DFT results

cesium zirconium tungsten oxide Cs2ZrW3O12 (space group C2) by HSE06 => calculated least direct gap 4.40 eV, calculated band gap with spin-orbit coupling 4.31 eV [measured: CsZr0.5W1.5O6 (alloy, Fd-3m): band gap = 3.5 eV (diffuse reflectance)]
Sc4GeTe4 (space group C2/m) by Boltzmann equation in r2SCAN+rVV10 (remark: without scattering by electrons) => ratio of the best direction's lattice thermal conductivity to the worst's at 300 K by the Boltzmann equation in r2SCAN 1.59, lattice thermal conductivity in its worst direction at 300 K by the Boltzmann equation in r2SCAN 4.41 W/(m K), mean lattice thermal conductivity in r2SCAN with dispersion forces at 300 K 5.27 W/(m K)
La3Mg7In4 intermetallic (space group Immm), (012) facet by r2SCAN+rVV10 => surface energy 0.99 J/m²
trirutile MgTa2O6 by HSE06 => lattice thermal conductivity in its best direction at 300 K by the Boltzmann equation in HSE06 6.86 W/(m K)